DFT results

Q: What does DFT (PBEsol) give for Hf2NbTiO8 in I-42m?
A: The largest spin moment on one atom is 0.485 μB.

Q: What does DFT (r2SCAN) give for Cu6SnSb in Pmm2, No. 25?
A: The density of states within about 0.2 eV of the Fermi level is 0.209 states/eV per atom.

Q: What does DFT (PBE) give for Rb2LiBiCl6 in P4/mmm, No. 123?
A: The mean electron effective mass is 0.24 electron masses.

Q: What does DFT (PBE) give for Sc2AlAs3 in Immm?
A: The density is 4.693 g/cm³, the mean distance to the nearest neighbour is 2.678 Å, the lattice constant a is 3.830 Å, the lattice constant b is 5.491 Å, the lattice constant c is 11.50 Å and the mean distance from the As site to its 6 nearest neighbours is 2.722 Å.

Q: What does DFT (PBEsol) give for NaNbO3 in Amm2, No. 38 (remark: doubtful)?
A: The lowest optical phonon at the zone centre (negative if imaginary) is 54.00 cm⁻¹.

Experiment gives Mg0.5Zn0.5O (alloy) a band gap of 4.5 eV (film).
Q: What does revTPSS give for ordered Mg0.5Zn0.5O in R-3m, No. 166 ((0001) in-plane biaxial strain of -0.75%)?
A: The calculated band gap is 2.43 eV.

Task: estimate the DFT (PBEsol) result for TaNi3GeSi3 in Pm, No. 6.
Answer: formation energy -0.36 eV per atom

Q: What does DFT (PBEsol) give for Ti8CN3 in P2/m, No. 10?
A: The density of states within about 0.4 eV of the Fermi level is 0.538 states/eV per atom.

Task: estimate the DFT (r2SCAN) result for MoZrS4 in Cmmm, No. 65.
Answer: density of states within about 0.2 eV of the Fermi level 0.758 states/eV per atom

Task: estimate the RPBE result for WSiC2 in P3m1, No. 156.
Answer: density of states within about 0.4 eV of the Fermi level 0.332 states/eV per atom

Q: What does PET-OMAD-S (machine-learned potential) give for CsCl-type TiRu ((001)-plane biaxial strain: -2.4%, cell clamped out of plane) (remark: without LO-TO splitting)?
A: The highest zone-center phonon frequency is 246 cm⁻¹.

Q: What does SevenNet-0 (machine-learned potential) give for In2Al2P3As in R3m, No. 160 ((0001) in-plane biaxial strain of -3.6%)?
A: The energy relative to the unstrained cell is 24.79 meV/atom and the mean in-plane stress, positive in tension is -4.675 GPa.

Q: What does DFT (PBE) give for ordered ZnS0.5Se0.5 in P-4m2, No. 115 ((110) in-plane biaxial strain of -1.5%)?
A: The lattice constant a is 3.959 Å, the lattice constant c is 5.504 Å, the density is 4.657 g/cm³, the mean distance to the nearest neighbour is 2.390 Å, the shortest distance from Se to its first shell of neighbours is 2.454 Å and the longest distance from Se to its first shell of neighbours is 2.454 Å.

Task: estimate the PBE+D3(BJ) result for HfSn3Se8 in P-3m1, No. 164 ((0001) in-plane biaxial strain of -2.4%).
Answer: volume 24.7 Å³ per atom

In experiments on MgSiAs2 (I-42d), the band gap is 1.83 eV.
Task: estimate the DFT (PBEsol) result for MgSiAs2 in Pna21, No. 33.
Answer: calculated band gap 1.34 eV

Q: What does SevenNet-l3i5 (machine-learned potential) give for B1 InN?
A: The shear modulus (Hill average) is 84.75 GPa, the Young's modulus (Hill average) is 214.9 GPa, the energy relative to the wurtzite structure is 220.8 meV/atom, the Poisson's ratio (Hill average) is 0.268, the longitudinal speed of sound in a polycrystal is 5.716 km/s and the transverse speed of sound in a polycrystal is 3.218 km/s.

Q: What does GFN1-xTB (tight binding) give for ordered Sn0.125Si0.875C in P3m1, No. 156 (strained +4.5% in shear between [11-20] and [0001])?
A: The hole mass (harmonic mean over directions) is 1.570 m_e, the energy relative to the unstrained cell is 7.169 meV/atom and the shear stress is 4.432 GPa.

Q: What does DFT (PBE) give for Y3Cr13B2 in P6/mmm, No. 191?
A: The formation energy is 0.15 eV per atom.

Experiment gives unstrained ZnS (F-43m) a static permittivity of 8.9 (300 K, oscillator fit to infrared reflectivity).
Task: estimate the DFT (PBE) result for wurtzite ZnS in P63mc (-1.5% biaxial strain in the (0001) plane).
Answer: static dielectric constant 9.0

Q: What does DFT (r2SCAN) give for Si5C3Ge2 in I-4m2, No. 119?
A: The density of states within about 0.2 eV of the Fermi level is 0.168 states/eV per atom.

Q: What does GFN1-xTB (tight binding) give for ordered WSe0.25S1.75 in Cm, No. 8 ((100) in-plane biaxial strain of -2.4%) (remark: doubtful)?
A: The mean electron effective mass is 0.64 electron masses.

In the lab, TiN (Fm-3m) shows a bulk modulus of 282 GPa (powder, radial X-ray diffraction in a diamond-anvil cell at 54.7 degrees).
Task: estimate the CHGNet 0.3.0 (machine-learned potential) result for rock-salt TiN in Fm-3m.
Answer: bulk modulus 252 GPa

Task: estimate the DFT (r2SCAN) result for ordered Ge0.625Si0.375 in P3m1, No. 156 ((0001) in-plane biaxial strain of +2.4%).
Answer: volume 22.6 Å³ per atom

Q: What does PBE+D3(BJ) give for WMoS3Te in P3m1 (-0.8% biaxial strain in the (0001) plane)?
A: The volume is 18.7 Å³ per atom.

Task: estimate the DFT-LDA result for LaTaO4 in Cmc21, No. 36 (remark: doubtful).
Answer: hole mass (harmonic mean over directions) 2.043 m_e

Q: What does DFT (PBEsol) give for HfNbO4 in P-4m2, No. 115 (-0.75% strain applied along the [100] axis)?
A: The density of states within about 0.2 eV of the Fermi level is 0.651 states/eV per atom, the energy relative to the unstrained cell is 0.591 meV/atom and the uniaxial stress, positive in tension is -2.236 GPa.

Q: What does DFT (r2SCAN) give for MgTi2O4 in Fd-3m (-1.6% biaxial strain in the (001) plane)?
A: The volume is 10.7 Å³ per atom.

Q: What does DFT-LDA give for Pb3C2Ge in P3m1, No. 156 (remark: doubtful: it includes the strain energy of another functional's geometry)?
A: The formation energy is 1.18 eV per atom.

Task: estimate the HSE06@PBE result for a two-dimensional (2D) nanosheet of SnPtSe4 (in-plane strain: +1%, biaxial).
Answer: calculated smallest direct gap 1.885 eV

Q: What does SevenNet-0 (machine-learned potential) give for TiRhAl2 in I4/mmm (remark: doubtful)?
A: The elastic constant C44 is 46.25 GPa, the Poisson's ratio (Hill average) is 0.447, the longitudinal speed of sound in a polycrystal is 5.566 km/s, the transverse speed of sound in a polycrystal is 1.729 km/s and the elastic Debye temperature is 238.4 K.

As measured, unstrained ScRu (Pm-3m) has a volume of 16.43 Å³/atom (diffraction).
Task: estimate the SevenNet-l3i5 (machine-learned potential) result for B2 ScRu in Pm-3m (-1.5% uniaxial strain along [110]).
Answer: volume 16.6 Å³ per atom

Task: estimate the DFT (PBE) result for SrZrO3 in Imma, No. 74 ((001) in-plane biaxial strain of -0.8%).
Answer: energy relative to the unstrained cell 1.667 meV/atom and mean in-plane stress, positive in tension -2.229 GPa